Computed values

When Mg2Si (Fm-3m) (-3% uniaxial strain along [001]) is calculated with PBEsol on HSE06 bands with spin–orbit coupling, the isotropic average of the electron mobility at room temperature is 588.6 cm2/V·s, the electron mobility μe in the loading direction at room temperature is 375.2 cm2/V·s, the average μe perpendicular to the stress direction at room temperature is 695.3 cm2/V·s, the Tr(μh)/3 at room temperature is 253.3 cm2/V·s, the hole mobility along the stress direction at room temperature is 291.6 cm2/V·s and the average μh normal to the stress axis at room temperature is 234.2 cm2/V·s. When unstrained Mg2Si (Fm-3m) is measured, the electron mobility is 400 cm²/(V s) (298 K). When unstrained Mg2Si (antifluorite, Fm-3m) is measured, the hole mobility is 70 cm²/(V s) (298 K).
When ordered ZnS0.5Te0.5 (P3m1, #156) is calculated with PBEsol on HSE06 bands with spin–orbit coupling, the isotropic average of the electron mobility at room temperature is 441.6 cm2/V·s, the mobility of electrons within the basal plane at room temperature is 421.9 cm2/V·s, the electron mobility (∥ c, 300 K) is 481.0 cm2/V·s, the mean μe in the strained plane at room temperature is 421.9 cm2/V·s, the out-of-plane electron mobility at room temperature under in-plane strain is 481.0 cm2/V·s and the Tr(μh)/3 at room temperature is 153.5 cm2/V·s.
We ran PBEsol on HSE06 bands with spin–orbit coupling on stishovite (SiO2) and found that its isotropic average of the electron mobility at room temperature is 374.2 cm2/V·s, its mobility of electrons within the basal plane at room temperature is 341.2 cm2/V·s and its electron mobility (∥ c, 300 K) is 440.3 cm2/V·s. In the lab, SiO2 (amorphous, fused quartz) shows an electron mobility of 20.2 cm²/(V s) (300 K, drift mobility, low-field). In the lab, SiO2 (amorphous, vitreous) shows an electron mobility of 20 cm²/(V s) (approximate value).
When MgGeN2 (R3m) (+1.2% biaxial strain in the (0001) plane) is calculated with PBEsol on HSE06 bands with spin–orbit coupling, the isotropic average of the electron mobility at room temperature is 825.6 cm2/V·s, the mean μe in the strained plane at room temperature is 906.5 cm2/V·s and the out-of-plane electron mobility at room temperature under in-plane strain is 663.8 cm2/V·s.
We ran PBEsol on HSE06 bands with spin–orbit coupling on zinc-blende ZnO (external pressure of 3 GPa) and found that its isotropic average of the electron mobility at room temperature is 284.7 cm2/V·s. When ZnO (wurtzite, P63mc) at ambient pressure is measured, the electron mobility is 200 cm²/(V s) (bulk).
We ran PBEsol on HSE06 bands with spin–orbit coupling on ScAlN2 (R3m) (+0.5% uniaxial strain along [1-100]) and found that its isotropic average of the electron mobility at room temperature is 36.94 cm2/V·s, its electron mobility μe in the loading direction at room temperature is 26.55 cm2/V·s and its average μe perpendicular to the stress direction at room temperature is 42.13 cm2/V·s.
We ran PBEsol on HSE06 bands with spin–orbit coupling on rhombohedral Al4C3 (R-3m, #166) and found that its isotropic average of the electron mobility at room temperature is 248.7 cm2/V·s, its mobility of electrons within the basal plane at room temperature is 310.2 cm2/V·s, its electron mobility (∥ c, 300 K) is 125.8 cm2/V·s, its Tr(μh)/3 at room temperature is 22.30 cm2/V·s, its 300 K ab-plane hole mobility μh is 28.09 cm2/V·s and its c-axis hole mobility at room temperature is 10.74 cm2/V·s.
When ZrPtGe (F-43m) (+1% biaxial strain in the (111) plane) is calculated with PBEsol on HSE06 bands with spin–orbit coupling, the isotropic average of the electron mobility at room temperature is 60.83 cm2/V·s, the mean μe in the strained plane at room temperature is 62.94 cm2/V·s, the out-of-plane electron mobility at room temperature under in-plane strain is 56.61 cm2/V·s, the Tr(μh)/3 at room temperature is 275.4 cm2/V·s, the 300 K average hole mobility in the plane of the applied strain is 178.6 cm2/V·s and the hole mobility μh normal to the plane of strain at room temperature is 468.9 cm2/V·s.
We ran PBEsol on HSE06 bands with spin–orbit coupling on AlB2N3 (I-4m2) (+1.6% biaxial strain in the (001) plane) and found that its isotropic average of the electron mobility at room temperature is 627.0 cm2/V·s, its mean μe in the strained plane at room temperature is 722.2 cm2/V·s, its Tr(μh)/3 at room temperature is 62.83 cm2/V·s, its 300 K average hole mobility in the plane of the applied strain is 64.74 cm2/V·s and its hole mobility μh normal to the plane of strain at room temperature is 58.99 cm2/V·s.
We ran PBEsol on HSE06 bands with spin–orbit coupling on rutile SnO2 (P4_2/mnm, #136) (+2.25% (001) biaxial strain) and found that its isotropic average of the electron mobility at room temperature is 339.7 cm2/V·s, its mean μe in the strained plane at room temperature is 292.4 cm2/V·s and its out-of-plane electron mobility at room temperature under in-plane strain is 434.4 cm2/V·s. Experimentally, SnO2 (rutile, P42/mnm) has an electron mobility of 240 cm²/(V s) (highest reported, undoped).
When AlBNAs (R3m, #160) (-1% (0001) biaxial strain) is calculated with PBEsol on HSE06 bands with spin–orbit coupling, the isotropic average of the electron mobility at room temperature is 403.2 cm2/V·s, the mean μe in the strained plane at room temperature is 375.6 cm2/V·s and the out-of-plane electron mobility at room temperature under in-plane strain is 458.6 cm2/V·s.
We ran PBEsol on HSE06 bands with spin–orbit coupling on 3R-AgInO2 and found that its isotropic average of the electron mobility at room temperature is 344.9 cm2/V·s, its mobility of electrons within the basal plane at room temperature is 305.5 cm2/V·s, its electron mobility (∥ c, 300 K) is 423.7 cm2/V·s, its Tr(μh)/3 at room temperature is 17.32 cm2/V·s, its 300 K ab-plane hole mobility μh is 18.73 cm2/V·s and its c-axis hole mobility at room temperature is 14.52 cm2/V·s. Measurements on AgInO2 (delafossite, R-3m) find an electron mobility of 1.4 cm²/(V s) (film, 3.3e+20 carriers per cm³, 298 K, Hall mobility, n-type, Sn doped) and an electron mobility of 1.4 cm²/(V s) (film, 3.3e+20 carriers per cm³, 298 K, Hall mobility, Sn-doped, degenerate n-type).
When LiC (Immm, #71) (+0.8% (001) biaxial strain) is calculated with PBEsol on HSE06 bands with spin–orbit coupling, the isotropic average of the electron mobility at room temperature is 82.11 cm2/V·s, the mean μe in the strained plane at room temperature is 77.74 cm2/V·s and the out-of-plane electron mobility at room temperature under in-plane strain is 90.86 cm2/V·s.
We ran PBEsol on HSE06 bands with spin–orbit coupling on alpha-MgH2 (P4_2/mnm, #136) (applied [001]–[100] shear of +6.75%) and found that its isotropic average of the electron mobility at room temperature is 95.67 cm2/V·s.
When InN (external pressure of 4.5 GPa) is calculated with PBEsol on HSE06 bands with spin–orbit coupling, the isotropic average of the electron mobility at room temperature is 3863 cm2/V·s, the mobility of electrons within the basal plane at room temperature is 4210 cm2/V·s, the electron mobility (∥ c, 300 K) is 3168 cm2/V·s, the Tr(μh)/3 at room temperature is 52.78 cm2/V·s, the 300 K ab-plane hole mobility μh is 59.61 cm2/V·s and the c-axis hole mobility at room temperature is 39.12 cm2/V·s. Measurements on InN (wurtzite, P63mc) find an electron mobility of 3200 cm²/(V s) (298 K, low doping). Measurements on InN (wurtzite, P63mc) at ambient pressure find an electron mobility of 3200 cm²/(V s) and a hole mobility of 30 cm²/(V s) (300 K).
We ran PBEsol on HSE06 bands with spin–orbit coupling on ordered In0.5Ga0.5N (R-3m, #166) (-3% (0001) biaxial strain) and found that its isotropic average of the electron mobility at room temperature is 740.2 cm2/V·s, its mean μe in the strained plane at room temperature is 717.2 cm2/V·s, its out-of-plane electron mobility at room temperature under in-plane strain is 786.1 cm2/V·s, its Tr(μh)/3 at room temperature is 81.36 cm2/V·s and its 300 K average hole mobility in the plane of the applied strain is 105.4 cm2/V·s.
We ran PBEsol on HSE06 bands with spin–orbit coupling on AlAs and found that its isotropic average of the electron mobility at room temperature is 462.3 cm2/V·s and its Tr(μh)/3 at room temperature is 189.8 cm2/V·s. Experiment gives it an electron mobility of 294 cm²/(V s) (zincblende, 300 K, drift mobility) and a hole mobility of 105 cm²/(V s) (300 K).
We ran PBEsol on HSE06 bands with spin–orbit coupling on rock-salt SrTe (Fm-3m) (at 1 GPa) and found that its isotropic average of the electron mobility at room temperature is 80.33 cm2/V·s and its Tr(μh)/3 at room temperature is 61.25 cm2/V·s.
When MgO (Fm-3m) (+1.12% shear strain between [001] and [110]) is calculated with PBEsol on HSE06 bands with spin–orbit coupling, the isotropic average of the electron mobility at room temperature is 296.2 cm2/V·s. When unstrained MgO (Fm-3m) is measured, the electron mobility is 10 cm²/(V s).
When 2H-SnS2 (-0.8% (0001) biaxial strain) is calculated with PBEsol on HSE06 bands with spin–orbit coupling, the isotropic average of the electron mobility at room temperature is 73.01 cm2/V·s, the mean μe in the strained plane at room temperature is 79.22 cm2/V·s, the out-of-plane electron mobility at room temperature under in-plane strain is 60.60 cm2/V·s, the Tr(μh)/3 at room temperature is 12.43 cm2/V·s, the 300 K average hole mobility in the plane of the applied strain is 6.349 cm2/V·s and the hole mobility μh normal to the plane of strain at room temperature is 24.59 cm2/V·s. In the lab, unstrained SnS2 (P-3m1) shows an electron mobility of 51.5 cm²/(V s) (295 K, Hall mobility, highest value in a review's table).
We ran PBEsol on HSE06 bands with spin–orbit coupling on CdTe (+1% (001) biaxial strain) and found that its isotropic average of the electron mobility at room temperature is 1294 cm2/V·s, its mean μe in the strained plane at room temperature is 1288 cm2/V·s, its out-of-plane electron mobility at room temperature under in-plane strain is 1306 cm2/V·s, its Tr(μh)/3 at room temperature is 109.4 cm2/V·s, its 300 K average hole mobility in the plane of the applied strain is 99.12 cm2/V·s and its hole mobility μh normal to the plane of strain at room temperature is 129.9 cm2/V·s. Experimentally, unstrained CdTe (F-43m) has a hole mobility of 100 cm²/(V s) (maximum value). Experimentally, unstrained CdTe (zincblende, F-43m) has an electron mobility of 1000 cm²/(V s) (300 K).
We ran PBEsol on HSE06 bands with spin–orbit coupling on zinc-blende BeS (F-43m, #216) and found that its isotropic average of the electron mobility at room temperature is 574.2 cm2/V·s, its electron mobility μe in the loading direction at room temperature is 574.2 cm2/V·s, its average μe perpendicular to the stress direction at room temperature is 574.2 cm2/V·s, its Tr(μh)/3 at room temperature is 155.1 cm2/V·s, its hole mobility along the stress direction at room temperature is 155.1 cm2/V·s and its average μh normal to the stress axis at room temperature is 155.1 cm2/V·s.
We ran PBEsol on HSE06 bands with spin–orbit coupling on AlBP2 (P3m1, #156) (+0.5% (11-20) biaxial strain) and found that its isotropic average of the electron mobility at room temperature is 647.9 cm2/V·s, its mean μe in the strained plane at room temperature is 730.6 cm2/V·s, its out-of-plane electron mobility at room temperature under in-plane strain is 482.4 cm2/V·s, its Tr(μh)/3 at room temperature is 332.8 cm2/V·s, its 300 K average hole mobility in the plane of the applied strain is 197.0 cm2/V·s and its hole mobility μh normal to the plane of strain at room temperature is 604.4 cm2/V·s.
When GaBP2 (R3m) (+4.5% uniaxial strain along [11-20]) is calculated with PBEsol on HSE06 bands with spin–orbit coupling, the isotropic average of the electron mobility at room temperature is 224.1 cm2/V·s, the electron mobility μe in the loading direction at room temperature is 415.4 cm2/V·s, the average μe perpendicular to the stress direction at room temperature is 128.4 cm2/V·s, the Tr(μh)/3 at room temperature is 585.5 cm2/V·s, the hole mobility along the stress direction at room temperature is 411.7 cm2/V·s and the average μh normal to the stress axis at room temperature is 672.5 cm2/V·s.